| formula | space group | method | result | lab value |
|---|---|---|---|---|
| In2Si | P-3 | r2SCAN | magnetic moment 0.00 μB/atom | - |
| FeNi2Au | P-1 | r2SCAN | highest magnetic moment on any atom 3.37 μB; spontaneous magnetization 1.05 T; Fermi-level spin polarization magnitude 47 %; magnetic energy difference ΔE = E_other − EFM (lowest-energy other order) 13 meV per magnetic atom | - |
| La2Cu2O5 | P2/c | r²SCAN+U | volume per atom 13.2 Å³ per atom | La2Cu2O5 (Pbam): volume 12.53 Å³/atom (diffraction) |
| Nb6BiSb | Fmmm | HSE06 | calculated band gap 0.00 eV | - |
| TiCrSn4 | F222 | r2SCAN | bulk modulus 66 GPa | - |
| YGa4N5 | Pca21 | r2SCAN | E_f -0.87 eV atom⁻¹ | - |
| CaMn4C3 | P4/mmm | PBEsol | magnetic moment 0.00 μB/atom | - |
| VTeF | P4_2/mmc | r²SCAN+rVV10 | E_f -1.70 eV atom⁻¹ | - |